| Compound | Symmetry | Case | Functional | Remark | Result | observed |
|---|---|---|---|---|---|---|
| NbW2B6 | R-3m | - | GGA-PBEsol | - | ΔE_f -0.37 eV atom⁻¹ | - |
| LiMn3S4F2 | #164 | uniaxial strain ∥ [11-20]: -2% | PBEsol+DMFT | - | largest screened d-shell local moment in the paramagnetic phase 4.630 Bohr magnetons; max. instantaneous d moment 4.669 Bohr magnetons | - |
| PbZn4S2Se3 | #160 | - | MACE-MPA-0 (machine-learned potential) | - | C11 74.96 GPa; C12 41.92 GPa; C13 29.43 GPa; C33 91.86 GPa; C44 -15.05 GPa | - |
| half-Heusler TaIrGe | - | - | mBJ | - | calculated lowest direct band-gap energy E_dir 1.831 eV | - |
| Ba2MnZn2As2O2 | #139 | (001)-plane biaxial strain: +1% | GGA-PBEsol | - | magnetic moment 0.53 Bohr magnetons per atom | - |
| MgLaSn | #139 | - | SevenNet-l3i5 (machine-learned potential) | - | K_0 50 GPa | - |
| Nb4VCrC2N4 | #8 | (100)-plane biaxial strain: -1.5% | AM05 | - | DOS within ~0.4 eV of E_F 0.387 states/eV per atom | - |
| AgAuNi10 | C2/m | - | r²SCAN | - | calculated band-gap energy 0.00 eV | - |
| ZrTi3F8 | R3m | - | r²SCAN+rVV10 | doubtful: it includes the strain energy of another functional's geometry | ΔE_f -3.16 eV atom⁻¹ | - |
| V6CoSe2 | #189 | - | PBEsol+DMFT | - | calculated band-gap energy 0.00 eV | - |
| In2Al2N3Sb | #8 | - | LDA | - | DOS within ~0.2 eV of E_F 0.210 states/eV per atom | - |
| zinc-blende GaAs | F-43m | +2% biaxial strain in the (110) plane | GGA-PBEsol | - | ΔE vs. the undeformed cell 8.208 meV atom⁻¹; average in-plane stress (tensile positive) 2.849 GPa | - |
| Sr5Bi2O2 | #123 | - | mBEEF | - | volume 29.4 A^3/atom | - |
| K2CaH3F | #71 | +1% biaxial strain in (001), no Poisson relaxation | HSE06+BSE | - | binding energy E_bind of the lowest momentum-direct exciton 1.192 eV; E_X (lowest bright state) 3.308 eV; index of refraction n at a wavelength of 589 nm accounting for electron-hole attraction 1.877 | - |
| Cd3HgTl4Cl4 | #121 | (001)-plane biaxial strain: +1.2% | HSE06 | doubtful | DOS within ~0.4 eV of E_F 0.085 states/eV per atom | - |
| zincblende BP | #216 | uniaxial strain ∥ [110]: +2% | GFN1-xTB (tight binding) | - | ΔE vs. the undeformed cell 4.728 meV atom⁻¹; axial stress under uniaxial loading (tensile positive) 6.234 GPa | - |
| K2HgSiSe4 | #121 | uniaxial strain ∥ [001]: -2.4% | r²SCAN | - | volume 27.2 A^3/atom | - |
| half-Heusler HfPtGe | #216 | - | GGA-PBEsol | - | softest optical mode frequency at q = 0 (negative if unstable) 172.7 cm⁻¹ | - |
| Ag3Sb | Pmmn | - | optB88-vdW | - | DOS within ~0.2 eV of E_F 0.223 states/eV per atom | - |
| Sn2CuIn | P4/mmm | - | BLYP | - | volume 26.1 A^3/atom | - |
| In4C2SSe | I-4 | - | r²SCAN | - | mass per unit volume 5.758 g/cm3; nearest-neighbor distance averaged over all atoms 2.305 angstrom; lattice parameter a 5.641 angstrom; c-axis lattice parameter 10.77 angstrom; avg. NN distance at the In site (2 neighbors) 2.181 angstrom | - |
| L12 Ni3In | - | - | HSE12 | without LO-TO splitting | highest optical phonon frequency at Γ 250 cm⁻¹ | - |
| Ni2InAuSn2 | P-4m2 | - | BLYP | - | ΔE_f -0.08 eV atom⁻¹ | - |
| Y2Sc6O | #225 | - | SevenNet-0 (machine-learned potential) | without LO-TO splitting | highest optical phonon frequency at Γ 281 cm⁻¹ | - |
| B2 RhGa | Pm-3m | - | GGA-PBEsol | - | DOS within ~0.2 eV of E_F 0.421 states/eV per atom; ⟨v_F⟩ 4.711 10⁵ m/s; direction-averaged ω_p 5.275 eV; ρ × λ (directional average) 13.95 10⁻¹⁶ Ω m² | - |
| LiBiS2 | #166 | (0001)-plane biaxial strain: +1.5% | GGA-PBEsol | - | softest optical mode frequency at q = 0 (negative if unstable) 78.40 cm⁻¹ | - |
| In2Al2PAs3 | #156 | (10-10)-plane biaxial strain: +1.2% | HSE06 | - | c-axis lattice parameter 13.71 angstrom; mass per unit volume 4.422 g/cm3; nearest-neighbor distance averaged over all atoms 2.484 angstrom; shortest Al–neighbor distance in the first coordination shell 2.390 angstrom; longest Al–neighbour distance in the first coordination sphere 2.518 angstrom; relative change in the (10-10) interplanar spacing -0.786 % | - |
| Mg3Sc4Ru | P4/mmm | - | GGA-PBEsol | - | volume 21.2 A^3/atom | - |
| AgAsSe2 | #160 | - | r²SCAN | - | ΔE_f -0.05 eV atom⁻¹ | AgAsSe2 (phase not stated): formation enthalpy = -54.4 kJ/mol, or -0.141 eV/atom (298 K, EMF) |
| MnGa2Se4 | I-4 | -3.6% biaxial strain in the (001) plane | B3LYP | - | maximum site-projected spin moment 4.484 Bohr magnetons; ΔE vs. the undeformed cell 10.64 meV atom⁻¹; average in-plane stress (tensile positive) -1.842 GPa | unstrained MnGa2Se4 (I-4): ordered moment = 4.8 μB (for Mn, neutron powder diffraction at 4.2 and 3 K) |
| Cu2InBS4 | #82 | - | LDA | - | ΔE_f -0.52 eV atom⁻¹ | - |
| Mg2Sc2MoWO8 | #12 | - | GGA-PBEsol | not the ground state | volume 11.4 A^3/atom | - |